{"compound": "MgHf4N5(110) surface", "space_group": "I4/m, no. 87", "system": "10.0 Å thick layer", "method": "HSE", "vacuum work function [eV]": 2.70}
{"compound": "Rb2MgCl2I2", "space_group": "I4/mmm, no. 139", "method": "GGA-PBEsol", "electron band mass [m_0]": 0.39}
{"compound": "La5AgZn4", "space_group": "P4/mmm", "system": "(110) surface, 5.3 Å film", "method": "GGA-PBEsol", "remark": "doubtful: the cells may differ in a second way, such as a distortion that only some of them made, so their differences needn't come from the stated change", "vacuum work function [eV]": 2.82}
{"compound": "wolframite-type magnesium wolframate", "system": "Re_W defect, 1-in-4 replacement", "method": "HSE", "lattice constant a [Å]": 4.695, "lattice parameter b [Å]": 5.683, "length of lattice vector c [Å]": 4.908, "average nearest-neighbor distance at the 6-coordinate dopant site [Å]": 1.925, "relative change in volume per atom [%]": -0.146}
{"compound": "Ga2S2Te", "space_group": "I4_1md, no. 109", "system": "Au_Ga defect, 1-in-12 replacement", "method": "HSE", "remark": "doubtful: it includes the strain energy of another functional's geometry", "ΔE_sub [eV]": 3.43}
{"compound": "NbSe2IBr", "space_group": "P-1, no. 2", "system": "S_I defect, 1-in-6 replacement", "method": "r²SCAN+D3(BJ)", "ΔE_sub [eV]": 0.87}
{"compound": "Sr2Pt3Al4Ge", "space_group": "P-4m2, no. 115", "method": "r²SCAN", "lattice constant a [Å]": 4.373, "length of lattice vector c [Å]": 10.45}
{"compound": "ReGa3(100) surface", "space_group": "P4_2/mnm, no. 136", "system": "16.2 Å thick layer", "method": "GGA-PBEsol", "vacuum work function [eV]": 4.38}
{"compound": "Zr5Sn3C", "space_group": "P63/mcm", "system": "neutral Sn-on-Zr antisite (8-fold site), 36-atom cell", "method": "r²SCAN", "mean radial displacement of the defect's first coordination shell (positive outward) [Å]": 0.040, "maximum host-atom displacement [Å]": 0.093}
{"compound": "Si4CGe3", "space_group": "I-42m", "system": "(100) surface, 13.1 Å film", "method": "HSE12s+SOC", "E_vac − E_CBM [eV]": 4.65}
{"compound": "FePt2Ni", "space_group": "P4/mmm, no. 123", "expt.": "a = 3.871, c = 3.635 Å (ferronickelplatinum)", "method": "r²SCAN", "lattice constant a [Å]": 3.857, "length of lattice vector c [Å]": 3.637}
{"compound": "Ba2V3O9", "space_group": "P2_1, no. 4", "system": "Cr_V defect (site 3 of 3), 1-in-6 replacement", "method": "SOGGA", "cell spin magnetic moment [μB]": 3.001, "maximum atom-resolved spin moment [μB]": 2.571}
{"compound": "ordered Ga0.625Al0.375P0.25As0.75", "space_group": "Pm, no. 6", "system": "V_Ga^× defect (site 2 of 5), 32-atom cell, μ_i = μ_i(pure element)", "method": "PET-OMat-S+D3(BJ) (machine-learned potential)", "energy of formation [eV]": 3.26}
{"compound": "Au3Cu", "space_group": "R-3m", "expt.": "Au3Cu (Pm-3m): volume 15.76 Å³/atom (diffraction)", "method": "EAM (force field)", "mean atomic volume [A^3/atom]": 15.9}
{"compound": "Hf6Sb2As", "system": "(10-10) thin film, approximately 13 Å thick, indexed in the unit cell of the ordered structure", "method": "GGA-PBEsol", "vacuum work function [eV]": 4.04}
{"compound": "MgSc3Pd12", "space_group": "P4/mmm", "system": "neutral Sc vacancy (site 2 of 2), 32-atom cell, from the pure elements", "method": "GGA-PBEsol", "energy of formation [eV]": 5.21}
{"compound": "ZrNiGe(10-10) surface", "space_group": "P6_3mc, no. 186", "system": "10.6 Å thick layer", "method": "GGA-PBEsol", "surface energy per unit area [J/m^2]": 2.43}
{"compound": "Y6CoBr10(010) surface", "space_group": "P-1, no. 2", "system": "8.0 Å thick layer", "method": "GAM", "magnetic moment per atom [μB/atom]": 0.06}
{"compound": "In5GaP5Sb", "space_group": "Pmm2, no. 25", "system": "V_P^× defect (site 4 of 5), 24-atom cell, μ_i = μ_i(pure element)", "method": "PET-OMat-S (machine-learned potential)", "energy of formation [eV]": 2.28}
{"compound": "SrMg4AgZn2", "space_group": "R-3m, no. 166", "system": "Cd_Ag defect, 1-in-4 replacement", "method": "AM05", "remark": "doubtful: it includes the strain energy of another functional's geometry", "ΔE_sub [eV]": 0.23}
{"compound": "LaNiRuGe2", "space_group": "I-4m2, no. 119", "system": "La_Ru^× defect, periodic cell with 25 atoms", "method": "r²SCAN+rVV10", "electronic density of states near the Fermi level (within about 0.4 eV) [states/eV per atom]": 0.499}
{"compound": "MgSc5Ni4(101) surface", "space_group": "P4/mmm, no. 123", "system": "12.4 Å thick layer", "method": "r²SCAN", "vacuum work function [eV]": 3.82}
{"compound": "Ge9C(010) surface", "space_group": "Cm, no. 8", "system": "5.8 Å thick layer", "method": "r²SCAN", "electronic density of states near the Fermi level (within about 0.2 eV) [states/eV per atom]": 0.311}
{"compound": "ordered NbAs0.375P0.625", "space_group": "Pmm2, no. 25", "system": "Sb_P defect (site 3 of 5), 20% Sb substitution", "method": "HSE", "electronic density of states near the Fermi level (within about 0.4 eV) [states/eV per atom]": 0.202}